GGA-PBE gives PbTi2HfO6 [P4/mmm] a bulk modulus of 162 GPa.

Tersoff (force field) predicts that ordered Ge0.875Si0.125 [P3m1] ([11-20] axis strained uniaxially by -1.5%) (remark: without LO-TO splitting) has a highest zone-center phonon of 431 cm⁻¹.

r²SCAN gives RbFePO4 [P21] a largest spin moment on one atom of 3.610 μB.

PET-OMAD-S (machine-learned potential) predicts that KInS2 [I-42d] has a volume of 28.4 Å³ per atom. When KInS2 (C2/c) is measured, the volume is 27.91 Å³/atom (diffraction).

MACE-MPA-0 (machine-learned potential) predicts that B2 AgZn has a volume of 16.1 Å³ per atom. In experiments on AgZn (Pm-3m), the volume is 15.72 Å³/atom (diffraction).

r²SCAN gives TiSiC2 [P3m1] (remark: doubtful: it includes the strain energy of another functional's geometry) a formation energy of -0.29 eV per atom.

revTPSS predicts that Al2AsN [Cm] (-1% biaxial strain in the (010) plane) (remark: doubtful: the gap is so narrow that the bands may be crossed or inverted) has a computed band gap of 0.03 eV.

CHGNet 0.3.0 (machine-learned potential) gives SnGeSi [Imm2] (-0.8% biaxial strain in the (100) plane) (remark: doubtful: it relaxed to a cell whose proportions differ from the given one's by over 8%) an energy relative to the unstrained cell of 0.485 meV/atom and a mean in-plane stress, positive in tension of -0.274 GPa.